Ga on the Si site (next to 4 Si) in ordered Sn<sub>0.125</sub>Si<sub>0.875</sub> (space group #215) (substitution level 1/28) was studied in r2SCAN, where its calculated widest gap near the Fermi level equals 0.288 eV and its calculated gap between filled and empty levels equals 0.000 eV.

Within vdW-DF-cx, ordered W<sub>0.75</sub>Mo<sub>0.25</sub>O<sub>3</sub> (space group #75) is found to have a calculated widest gap near the Fermi level of 0.282 eV and a calculated gap between filled and empty levels of 0.282 eV.

CuAu-ordered Ga<sub>0.5</sub>Al<sub>0.5</sub>As (space group #115) was studied in HSE06@PBE, where its calculated widest gap near the Fermi level equals 1.765 eV and its calculated gap between filled and empty levels equals 1.765 eV.

Neutral antisite chlorine on the platinum sublattice in Cs₂PtCl₃F₃ (space group No. 42) (36-atom cell) was studied in PBE0 (remark: doubtful: the cell's symmetry or starting geometry may have kept it from a lower structure), where its calculated widest gap near the Fermi level equals 1.847 eV, its calculated gap between filled and empty levels equals 1.847 eV and its largest spin moment on one atom equals 0.320 μB.

Measurements on FeAs2 (Pnnm) find a band gap of 0.2 eV (marcasite/loellingite type, 300 to 550 K, thermal gap, from slope Eg/2kT, resistivity vs temperature). Within PBE0, iron diarsenide (space group #58) is found to have a calculated widest gap near the Fermi level of 1.963 eV and a calculated gap between filled and empty levels of 1.963 eV.

Zn substituting for Na in nitratine (NaNO3) (space group R-3c) (1 in 8) was studied in PBE (remark: doubtful: the moment doesn't fit the electron count, so bands are partly filled on this k-mesh), where its calculated widest gap near the Fermi level equals 2.731 eV and its calculated gap between filled and empty levels equals 0.000 eV.

A neutral vacancy on the Cl sublattice in ordered KO<sub>3</sub>Br<sub>0.5</sub>Cl<sub>0.5</sub> (space group #160) (cell size N<sub>atoms</sub> = 70) was studied in r2SCAN, where its calculated widest gap near the Fermi level equals 2.094 eV and its calculated gap between filled and empty levels equals 1.789 eV.

Within PBEsol, neutral Li in an interstitial position in GeTiO<sub>4</sub> (space group #65) (cell size N<sub>atoms</sub> = 24) is found to have a calculated widest gap near the Fermi level of 1.568 eV and a calculated gap between filled and empty levels of 0.000 eV.

MgCdSn2O6 (space group R3) was studied in HSEsol, where its calculated widest gap near the Fermi level equals 3.349 eV and its calculated gap between filled and empty levels equals 3.349 eV.

Within HSE06, neutral Ti on the Bi site (Ti_Bi) (site 2 of 2) in MoTiBi2O8 (space group No. 5) (supercell of 24 atoms) is found to have a calculated widest gap near the Fermi level of 1.559 eV, a calculated gap between filled and empty levels of 1.073 eV, a net spin moment of the cell of 1 μB and a largest spin moment on one atom of 0.733 μB.

Experimentally, WSSe (P3m1) has an optical gap of 1.9 eV (film, 1 layer, 0 K, photoluminescence). Within optB88-vdW, a neutral Se vacancy (site 4 of 4) in WSSe (space group Pm) (24-atom cell) is found to have a calculated widest gap near the Fermi level of 0.346 eV and a calculated gap between filled and empty levels of 0.346 eV.

Experiment gives GaAl2N3 (alloy, P63mc) a band gap of 4.87 eV (film, optical transmittance and reflectance). C on the N site (site 2 of 6) in GaAl<sub>2</sub>N<sub>3</sub> (space group #156) (with 4.17% carbon) was studied in PBE+D3 (remark: doubtful: the moment doesn't fit the electron count, so bands are partly filled on this k-mesh), where its calculated widest gap near the Fermi level equals 2.675 eV and its calculated gap between filled and empty levels equals 0.000 eV.